Computed values

| formula | space group | functional | result | measured |
|---|---|---|---|---|
| Rb2HfBr4I2 | C2/m | B1WC | calculated bandgap energy 3.9 eV | - |
| rucklidgeite (PbBi2Te4) | - | DD-r²SCANH | calculated bandgap energy 1.0 eV | band gap 0.23 eV (an indirect gap, at 17 K, by angle-resolved photoemission, on a single crystal) |
| NaSc2BiO6 | R3 | MACE-MPA-0 (machine-learned potential) | bulk modulus B 118 GPa | - |
| ordered Mg0.75Cd0.25O | Pmm2 | hybrid DFT (HSE06) | calculated bandgap energy 2.5 eV | - |